{"compound": "C7H10NO5P", "space_group": "P-1", "system": "at 2 GPa", "method": "r2SCAN+D3(BJ)", "volume [Å³/atom]": 8, "lab value": "C7H10NO5P (P-1) at ambient pressure: volume = 9.23 Å³/atom (100 K, diffraction)"}
{"compound": "MnFeSn", "space_group": "Pnma", "method": "PET-OMat-S (machine-learned potential)", "volume [Å³/atom]": 16}
{"compound": "Y3Ir", "space_group": "Cmcm", "method": "PBEsol", "volume [Å³/atom]": 26}
{"compound": "MgAu2Al", "space_group": "Fm-3m", "method": "PET-OMAD-S (machine-learned potential)", "volume [Å³/atom]": 16}